Task: estimate the PBEsol result for hexagonal SnMo₂ReS₈ (space group P6̄m2, No. 187).
Answer: net magnetization 0.03 Bohr magnetons per atom

Task: estimate the PBE result for AlN (space group F-43m).
Answer: length of lattice vector a 4.403 Å, crystal density 3.190 g/cm^3, ⟨dNN⟩ 1.906 Å and shortest Al nearest-neighbor distance 1.906 Å
As measured, it has a = 4.38 Å (zincblende). As measured, AlN (2H, P63mc) has a density of 3.26 g/cm³.

Q: What does PBEsol give for trigonal SnSi₂Ge₃ (space group P3m1, No. 156) (uniaxial [11̄00] strain of -1.5%)?
A: The length of lattice vector a is 4.018 Å, the cell parameter along the c axis is 9.970 Å, the crystal density is 4.636 g/cm^3, the ⟨dNN⟩ is 2.430 Å, the minimum distance from Ge to its nearest neighbors is 2.399 Å and the maximum first-shell Ge–neighbour separation r_max is 2.636 Å.

Task: estimate the r2SCAN+D4 result for rhombohedral Ag₃Au₃Sb₂ (space group R3m, No. 160).
Answer: D(E) averaged from about 0.2 eV below to about 0.2 eV above EF 0.371 states/eV per atom

Task: estimate the PBEsol+D3(BJ) result for rhombohedral Bi₂S₃ (space group R3̄m, No. 166) (uniaxial [112̄0] strain of +1%).
Answer: volume per atom 24.3 Å^3/atom
Experimentally, unstrained Bi2S3 (Pnma) has a volume of 24.91 Å³/atom (diffraction).

Q: What does PET-OMat-S+D3(BJ) (machine-learned potential) give for GaB3N3P (space group Pmm2)?
A: The formation energy per atom is -0.40 eV per atom.

Task: estimate the MACE-MPA-0 (machine-learned potential) result for rhombohedral ordered In₀.₄Ga₀.₆N (space group R3m, No. 160).
Answer: compression modulus 126 GPa

Task: estimate the PBEsol result for tetragonal LiLaAg₂ (space group P4/mmm, No. 123) (uniaxial [110] strain of -1.6%).
Answer: volume per atom 22.3 Å^3/atom

Q: What does PBEsol give for anti-Ruddlesden-Popper Ca₄Sb₂O (space group I4/mmm, No. 139) (-1% equibiaxial strain in (001)) (remark: without LO-TO splitting)?
A: The maximum zone-center phonon frequency (no LO-TO splitting) is 369 cm⁻¹.

Q: What does LAK give for orthorhombic Sb₂AlFeO₆ (space group Pmm2, No. 25) (remark: not the ground state)?
A: The hole effective mass mh* harmonically averaged over directions is 0.435 m0 and the maximum spin magnetic moment on a single atom is 4.054 Bohr magnetons.

Task: estimate the LDA result for delafossite AuAlO₂ (space group R3̄m, No. 166).
Answer: volume per atom 10.8 Å^3/atom

Task: estimate the PBE+U result for In2NiF5 (space group Cmcm).
Answer: net magnetization 0.00 Bohr magnetons per atom